According to r²SCAN, A15 Nb3Pt (space group Pm-3n) has a volume of 17.3 Å³/atom. In experiments on it, the volume is 16.96 Å³/atom (diffraction). At the GGA-PBEsol level, Ag2GeO3 (space group P2_12_12_1) shows a volume of 14.0 Å³/atom.